DFT results

WMoSc2Mg2O8 (C2/m) by hybrid DFT (HSE06) (remark: not the ground state) -> minimum first-shell distance around Mg 1.961 Å, longest Mg bond length in the first coordination shell 1.993 Å
kesterite SnZnAg2S4, at 2 GPa by hybrid DFT (HSE06) (remark: without LO-TO splitting) -> top zone-centre optical mode 359 cm⁻¹
La2CuGe (Fm-3m) by SevenNet-l3i5 (machine-learned potential) -> B0 60 GPa
tetragonal Cu3AsS4, +1% uniaxial strain along [100] by HSE03 -> cell volume per atom 18.5 Å³/atom; vs experimental value: unstrained Cu3AsS4 (Pmn21): volume 18.46 Å³/atom (diffraction)
HfTaAlC (P-6m2) by HSEsol -> near-Fermi-level density of states (DOS, window half-width ≈ 0.2 eV) 0.251 states/eV per atom
Zn2W2NbTa3 (I4mm) by DFT (PBEsol) -> B0 208 GPa
GaN, +2% biaxial strain in the (10-10) plane by PET-MAD-S 1.6 (machine-learned potential) -> frequency of the lowest Γ-point optical mode (negative values denote imaginary frequencies) 141.0 cm⁻¹
Cs2TeCl2Br4 (I4/mmm) by DFT (PBEsol) -> S-wave velocity of the polycrystalline material 1.216 km s⁻¹, elastic-constant Debye temperature TD 123.7 K
InBa5 (P4/mmm), -2.4% biaxial strain in the (100) plane by DFT (PBEsol) (remark: without LO-TO splitting) -> top zone-centre optical mode 90 cm⁻¹
Cd2ZnMgTe2Se2 (Cm) by DFT (PBEsol) -> longitudinal sound velocity vl (polycrystalline) 3.617 km s⁻¹, S-wave velocity of the polycrystalline material 1.752 km s⁻¹, elastic-constant Debye temperature TD 190.5 K
Cu3Ni2Zr (P6/mmm) by HSE03 -> cell volume per atom 13.3 Å³/atom
ZrCoBi (F-43m), -2% uniaxial strain along [110] by DFT-LDA -> E(ε) − E(0) 4.067 meV/atom, axial stress under uniaxial loading (tensile positive) -3.447 GPa
AgBiO2 (C2/m) by SevenNet-l3i5 (machine-learned potential) -> cell volume per atom 19.2 Å³/atom
Pt4Cu (I4/m), -0.8% biaxial strain in the (001) plane by DFT (r2SCAN) -> out-of-plane strain normal to (001) 1.215 %
AlAuZr (Amm2) by DFT (r2SCAN) (remark: doubtful: the cells may differ in a second way, such as a distortion that only some of them made, so their differences needn't come from the stated change) -> near-Fermi-level density of states (DOS, window half-width ≈ 0.4 eV) 0.559 states/eV per atom
Nb4CN (P-3m1) by DFT (r2SCAN) -> enthalpy of formation -0.78 eV/atom